Simulation summary

Formula, Symmetry, System, Method, Volume [Å3/atom], experimental value
gray antimony (Sb), -, -, PET-OMAD-S (machine-learned potential), 29.8, "volume = 29.99 Å³/atom (78 K, diffraction)"
Ge₃Sn, P2₁/m, -, PET-OMAD-S (machine-learned potential), 25.6, -
lanthanum silver copper silicide La₂AgCuSi₂, P6̄m2, -0.8% strain applied along the [0001] axis, PBE+D3, 22.1, -
gold indium sulfide AuInS₂, P3m1, -, MACE-MPA-0 (machine-learned potential), 25.7, -
hafnium zirconium nitride Hf₅ZrN₆, P3̄m1, -, PBE, 11.7, -
NbPI, P6̄m2, -, vdW-DF-cx, 22.4, -
cobalt yttrium silicide Co₂YSi₂, I4/mmm, -, PBE, 14.7, -
t-hafnium oxide, -, +1% strain applied along the [001] axis, PBE, 11.4, unstrained HfO2 (P21/c): volume = 11.53 Å³/atom (diffraction)